Simulation summary

crystal; space group; case; theory; remark; result; measured
titanium tungsten phosphide TiWP4; Cm; -; Meep, on r2SCAN; -; "wire-grid extinction ratio at 365 nm 48.6 dB; wire-grid transmittance at 365 nm 58 %"; -
n = 3 Ruddlesden-Popper Ca4Ti3O10; -; -; r2SCAN meta-GGA; -; net magnetic moment 0.00 μB per atom; -
SrCaO2; P4/mmm; -; r2SCAN meta-GGA; -; electronic permittivity by r2SCAN 3.53; -
MgZnTeSe; R3m; (11-20) surface; r2SCAN+rVV10; -; ionization potential 5.73 eV; -
orthorhombic PdSe2; Pbca; -; r2SCAN+rVV10; -; volume 21.9 Å³ per atom; volume = 21.20 Å³/atom (diffraction)
strontium lead selenide SrPb4Se5; P4/mmm; -; AMSET without the carriers' screening of phonons (r2SCAN's bands fitted to HSE06's, with spin-orbit coupling); -; "share of polar phonons in the pure crystal's scattering of electrons at 600 K 99 %; ratio of the best axis's peak power factor with electrons at 600 K by AMSET to the worst axis's at that doping 12.0; peak power factor with electrons at 600 K by AMSET along the best axis 9.4 μW/(cm K²); conductivity with 10¹⁹ electrons per cm³ at 600 K by AMSET 163 S/cm; mobility with 10¹⁹ electrons per cm³ at 600 K by AMSET 101 cm²/(V s)"; -
vanadium telluride VTe4; P4/mcc; -; r2SCAN+rVV10; -; "density 6.35 g/cm³; energy above competing phases 86 meV/atom; cohesive energy 3.23 eV/atom"; -
intermetallic Co4PtGa5 (001); P4/mmm; -; r2SCAN meta-GGA; -; work function 4.76 eV; -
CaNb2CN2; P6_3/mmc; -; PBEsol with the coupling to phonons; -; Sommerfeld coefficient γ 3.99 mJ/(mol K²); -
lithium nickel oxide LiNi4O8; C2/m; -; r2SCAN+U; -; volume 10.2 Å³ per atom; -
(NO)(PF6) (nitrosyl hexafluorophosphate); P1; start: r²SCAN; GW (G0W0 from r2SCAN); -; calculated band gap 7.68 eV; -
ScSbO4; Pmmm; -; r2SCAN meta-GGA; -; "density 5.34 g/cm³; cohesive energy 5.38 eV/atom; states at Fermi level 0.017 per eV per atom"; -
RbTe2O6; R-3m; -; HSE06 hybrid DFT; -; calculated band gap 1.70 eV; -
HfOS (hafnium oxysulfide); R3m; -; r2SCAN+rVV10; -; volume 15.6 Å³ per atom; -
Sb2SeS2; R3m; -; r2SCAN+rVV10; -; "density 5.09 g/cm³; energy above competing phases 50 meV/atom; cohesive energy 3.15 eV/atom"; -
LiMgPdAgSb2; Pmm2; -; r2SCAN+rVV10; -; "least plasma energy over polarisations 5.00 eV; ratio of the second-greatest to the greatest of the three principal plasma energies 0.94; share of sunlight that a flat surface absorbs 36 %; transmittance of daylight through a film 10 nm thick 82 %; plasmonic quality −ε1/ε2 at 633 nm 2.05; reflectance at 633 nm 71 %"; -
intermetallic Ca9Pd; Cmcm; -; r2SCAN meta-GGA; -; volume 38.5 Å³ per atom; -
scandium zirconium nitride Sc3ZrN4; Cmmm; -; r2SCAN meta-GGA; -; "density 5.08 g/cm³; energy above competing phases -1 meV/atom; cohesive energy 6.77 eV/atom; states at Fermi level 0.15 per eV per atom"; -
SnGeO4; P2_1/c; temperature: 300; Boltzmann equation in the hybrid HSE06; -; "mean lattice thermal conductivity in HSE06 at 300 K 20.7 W/(m K); lattice thermal conductivity in its worst direction at 300 K by the Boltzmann equation in HSE06 17.24 W/(m K); ratio of the best direction's lattice thermal conductivity to the worst's at 300 K by the Boltzmann equation in HSE06 1.57; mean width of the phonons, as a share of their frequency, at 300 K by the Boltzmann equation in HSE06 1.14 %; share of the lattice thermal conductivity that is tunnelling between modes at 300 K by the Boltzmann equation in HSE06 1.73 %"; -
hafnium tungsten rhenium nitride HfWRe2N6; Amm2; temperature: 300; Boltzmann equation in the hybrid HSE06; k-mesh untested; "mean lattice thermal conductivity at 300 K by the Boltzmann equation in HSE06 52.65 W/(m K); lattice thermal conductivity in its worst direction at 300 K by the Boltzmann equation in HSE06 25.21 W/(m K); ratio of the best direction's lattice thermal conductivity to the worst's at 300 K by the Boltzmann equation in HSE06 2.65"; -
In4Se3 (tetraindium triselenide); Pnnm; temperature: 600, bands: hse06, carriers: holes, doping: 19; AMSET without the carriers' screening of phonons (r2SCAN's bands fitted to HSE06's, with spin-orbit coupling); -; "mobility of holes at 600 K by AMSET 26 cm²/(V s); mobility of holes at 600 K by AMSET along the second-best axis 16 cm²/(V s); share of polar phonons in the pure crystal's scattering of holes at 600 K 95 %; rate at which polar phonons scatter holes in the pure crystal at 600 K 166.5 per ps; mobility with 10¹⁹ holes per cm³ at 600 K by AMSET 23 cm²/(V s); conductivity with 10¹⁹ holes per cm³ at 600 K by AMSET 37 S/cm"; -
CsSn2GeSb3; Pnma; -; HSE06 hybrid DFT; -; formation energy -0.18 eV per atom; -
magnesium gold aluminum oxide Mg2AuAlO4; P2/m; -; r2SCAN+rVV10; -; formation energy -2.55 eV per atom; -
Sc2Zr3Pt3; P63/mcm; -; r2SCAN meta-GGA; -; "density 10.08 g/cm³; cohesive energy 6.24 eV/atom; states at Fermi level 0.806 per eV per atom"; -